DFT results

Q: What does PBEsol give for the (010) surface of MoZr3C4 [C2/m] (6.5 Å film)?
A: The density of states within about 0.2 eV of the Fermi level is 0.382 states/eV per atom.

Q: What does PBE give for a neutral Sn-on-Ge antisite (site 4 of 5) in Sn3Ge5 [P3m1] (32-atom cell)?
A: The theoretical gap between filled and empty levels is 0.000 eV.

Task: estimate the LDA result for a 2D form of ordered W0.5Mo0.5Se2 [Cc] (2 layers) (remark: doubtful).
Answer: ionization potential 5.27 eV

Q: What does PBEsol give for substitutional Bi on the S site (Bi(S)) (site 1 of 3) in ordered InSe0.25S0.75 [Pm] (1 in 12)?
A: The lattice constant a is 4.363 Å, the lattice constant b is 4.037 Å, the lattice constant c is 10.93 Å, the mean distance from the doped site to its 3 nearest neighbours is 2.879 Å and the change in volume per atom is 1.111 %.

Task: estimate the MACE-MPA-0 (machine-learned potential) result for neutral antisite C on the Si sublattice (C(Si)) (next to 4 C) in CSi2 [P3m1] (24-atom cell, Si-rich).
Answer: formation energy 3.23 eV

Task: estimate the PET-MAD-S 1.6 (machine-learned potential) result for ordered MgGeCSe0.5S0.5 [Fmm2].
Answer: shear modulus (Hill average) 45.46 GPa, Young's modulus (Hill average) 115.8 GPa, highest zone-centre vibration of the computed cell 704.0 cm⁻¹, energy of mixing from MgGeCS and MgGeCSe in the Pmm2 structure 3.571 meV/atom, Poisson's ratio (Hill average) 0.274 and longitudinal speed of sound in a polycrystal 6.108 km/s

Q: What does PBEsol give for the (0001) surface of SnGe [R-3m] (21.5 Å film, hydrogen-capped)?
A: The work function is 4.61 eV.

Q: What does PBE+D4 give for a 2D form of In3Se2S [Cm] (1 layer)?
A: The electron affinity is 4.36 eV.

Q: What does PBEsol give for a (110) film of Au3CuIn2 (about 8 Å thick, with Sn for the outermost In)?
A: The work function is 4.57 eV.

Task: estimate the PBE result for substitutional Mg on the Ag site (Mg(Ag)) in VCdAgO4 [Pnma] (1 in 4).
Answer: lattice constant a 10.18 Å, lattice constant b 6.933 Å, lattice constant c 5.470 Å, mean distance from the doped site to its 4 nearest neighbours 2.070 Å and change in volume per atom -1.282 %

Task: estimate the RPBE result for the (111) surface of fluorite ceric oxide (6.3 Å film).
Answer: surface energy 0.51 J/m²
When CeO2 (Fm-3m) is measured, the mean surface energy is 0.86 J/m² (surface enthalpy, hydrated surface, averaged over facets, calorimetry on nanoparticles).

Task: estimate the PBEsol+D3 result for In2PBr [Pmn21] (remark: doubtful: the gap is so narrow that the bands may be inverted).
Answer: hole mass (harmonic mean over directions) 0.540 m_e

Q: What does PBEsol give for a neutral In-site vacancy (V(In)) (site 3 of 3) in AlGa2In3As6 [P3m1] (36-atom cell)?
A: The theoretical gap between filled and empty levels is 0.000 eV.

Task: estimate the PBE+D3(BJ) result for substitutional Sb on the Se site (Sb(Se)) (next to 2 Nb and 1 W) in MoW2NbSe8 [Pmm2] (12.5% Sb) (remark: doubtful: the average over energy may be far from the value at the Fermi level itself, and can even change the other way).
Answer: density of states within about 0.4 eV of the Fermi level 0.289 states/eV per atom

Task: estimate the PBEsol result for the (11-20) surface of ordered MgS0.25Se0.75 [P-6m2] (11.1 Å film).
Answer: surface energy 0.46 J/m²

Q: What does RPBE give for the (0001) surface of corundum-type Ti2O3 [R-3c] (6.9 Å film)?
A: The surface energy is 1.38 J/m².

Task: estimate the optB88-vdW result for NbWS3Se [P3m1] (remark: doubtful).
Answer: density of states within about 0.4 eV of the Fermi level 0.390 states/eV per atom

Q: What does r²SCAN give for the (11-20) surface of Pb2SSe [R-3m] (8.6 Å film)?
A: The ionization potential is 4.87 eV.

Task: estimate the PBEsol result for the (110) surface of rock-salt sodium iodide (9.1 Å film).
Answer: theoretical band gap 3.30 eV
When bulk NaI (Fm-3m) is measured, the band gap is 5.96 eV (from Wannier series limit, n=1 and 2 lines, optical exciton series).

Q: What does PET-OMat-S (machine-learned potential) give for ordered Ga0.75Al0.25N [C2/m]?
A: The volume is 9.4 Å³ per atom.

Task: estimate the PBEsol result for substitutional C on the N site (C(N)) (next to 4 Ga) in ordered Ga0.8Al0.2N [I-4] (1 in 15) (remark: doubtful: the moment doesn't fit the electron count, so bands are partly filled on this k-mesh).
Answer: net spin moment of the cell 0.771 μB and largest spin moment on one atom 0.173 μB

Q: What does PBE give for the (010) surface of TaNb2CN2 [Immm] (8.8 Å film) (remark: doubtful: it includes the strain energy of another functional's geometry)?
A: The surface energy is 1.12 J/m².

Q: What does PBEsol give for substitutional W on the Nb site (W(Nb)) in C15 Cr2Nb [Fd-3m] (1 in 8)?
A: The substitution energy is 0.38 eV.

Task: estimate the HSE06+D3(BJ) result for substitutional C on the N site (C(N)) (site 2 of 4) in alpha-trisilicon tetranitride [P31c] (1 in 16) (remark: doubtful: a missing or small moment may come from starting with too little spin, or none).
Answer: theoretical widest gap near the Fermi level 3.818 eV, theoretical gap between filled and empty levels 0.000 eV, net spin moment of the cell 0.000 μB and largest spin moment on one atom 0.000 μB
Experimentally, undoped Si3N4 (P31c) has an optical gap of 5.6 eV (powder, diffuse reflectance edge).

Q: What does PBEsol give for Mn3Fe3GaAs [P-4m2]?
A: The lattice constant a is 3.589 Å, the lattice constant c is 7.229 Å, the density is 8.507 g/cm³, the mean distance to the nearest neighbour is 2.536 Å and the mean distance from As to its 12 nearest neighbours is 2.539 Å.

Q: What does PBE give for Ge5Si [Imm2] (remark: doubtful: it includes the strain energy of another functional's geometry)?
A: The formation energy is 0.02 eV per atom.

Task: estimate the PBE result for a neutral P-site vacancy (V(P)) in AlGa2PAs2 [Imm2] (30-atom cell).
Answer: theoretical widest gap near the Fermi level 0.284 eV and theoretical gap between filled and empty levels 0.000 eV

Q: What does PBEsol give for a thin (110)-oriented layer of CuAu (about 10 Å thick, with Ti for the outermost Au) (remark: doubtful)?
A: The height between the outermost atoms is 8.049 Å.

Task: estimate the PBE result for the (11-20) surface of MgSiN2 (magnesium silicon nitride) [R-3m] (8.5 Å film).
Answer: theoretical smallest direct gap 2.497 eV
When MgSiN2 (Pna21) is measured, the smallest direct gap is 6.35 eV (film, optical transmittance).

Task: estimate the PBEsol result for a neutral B-on-As antisite in wurtzite BAs [P63mc] (36-atom cell).
Answer: theoretical widest gap near the Fermi level 0.862 eV and theoretical gap between filled and empty levels 0.000 eV
In the lab, undoped BAs (cubic, F-43m) shows a band gap of 1.81 eV.

Task: estimate the PBEsol result for substitutional C on the P site (C(P)) in MoP (molybdenum monophosphide) [P63/mmc] (6.25% C).
Answer: density of states within about 0.4 eV of the Fermi level 0.424 states/eV per atom

Q: What does PBEsol give for ordered LiAl0.5Ga0.5Te2 [I-4]?
A: The static dielectric constant is 9.2.